## Sb2Se2Te (space group R-3m, #166), tungsten substitutional on antimony, 1 in 14
LDA results
remark: doubtful: it includes the strain energy of another functional's geometry
ΔE_sub: 1.61 eV

## V2MoSe6 (space group C2/m), sheet, 2 layers
rVV10 results
remark: doubtful
DOS within ~0.2 eV of EF: 0.382 states/eV per atom

## Au3Ag4In2 (space group C2/m, #12), (100) face, 8.8 Å film
r2SCAN results
specific surface energy: 0.91 J/m²

## Cd2HgS2Se (space group Cmc2_1, #36)
Stillinger-Weber (force field) results
Hill shear modulus: 32.17 GPa
Young's modulus (Voigt–Reuss–Hill average): 81.71 GPa
Poisson's ratio (Hill): 0.270
longitudinal acoustic velocity (polycrystalline average): 4.097 km s⁻¹
isotropic aggregate VS: 2.300 km s⁻¹
θD^el: 257.6 K

## BaLa2Pt (space group R-3m, #166)
PBEsol results
remark: without LO-TO splitting
top zone-centre optical mode: 122 cm⁻¹

## MgLa3Pt2AuIn2 (space group Amm2, #38), (110) face, 8.0 Å film
PBEsol results
work function Φ: 3.19 eV

## Sc4SiSe3 (space group I4/mmm, #139)
SevenNet-0 (machine-learned potential) results
elastic constant C44: 19.64 GPa
Poisson's ratio (Hill): 0.314
longitudinal acoustic velocity (polycrystalline average): 5.146 km s⁻¹
isotropic aggregate VS: 2.681 km s⁻¹
θD^el: 324.2 K

## Cs2CdSnTe4 (space group I-42m, #121)
HSE06 results
V/N: 41.0 Å³ per atom

## Ag2CuSnSe4 (space group I-4, #82), cobalt substitutional on copper, 1 in 4
vdW-DF2 results
remark: doubtful: it includes the strain energy of another functional's geometry
ΔE_sub: -0.15 eV

## thortveitite-type indium digermanate
PBEsol results
lattice constant a: 6.654 angstrom
b lattice parameter: 8.868 angstrom
unit-cell edge length c: 4.960 angstrom
experimental value: a = 6.647, b = 8.773, c = 4.918 Å (300 K, X-ray diffraction, on the paper's own axes)

## SrTiSi2O7 (space group Cmcm, #63), tin substitutional on silicon, 1 in 8
r²SCAN+rVV10 results
remark: doubtful: the cell isn't fully relaxed
ΔE_sub: 5.53 eV

## Ba2SrEuPd4Zn4 (space group C2/m, #12)
MACE-MPA-0 (machine-learned potential) results
E_f: -0.55 eV per atom

## TiTaSb (space group I4/mmm, #139), (001) face, 7.1 Å film
r2SCAN results
specific surface energy: 0.79 J/m²

## NiAl2 (space group Immm, #71), (100) face, 7.8 Å film
vdW-DF-cx results
remark: doubtful: it includes the strain energy of another functional's geometry
specific surface energy: 1.83 J/m²

## ordered Cs0.25Rb0.75Au (space group R-3m, #166)
r2SCAN results
me*: 0.26 mₑ

## Ca2Au4Ga3Sn (space group P-4m2, #115), neutral calcium vacancy, 30-atom cell
r2SCAN results
average outward displacement of the defect's nearest neighbors: 0.000 angstrom
maximum host-atom displacement: 0.147 angstrom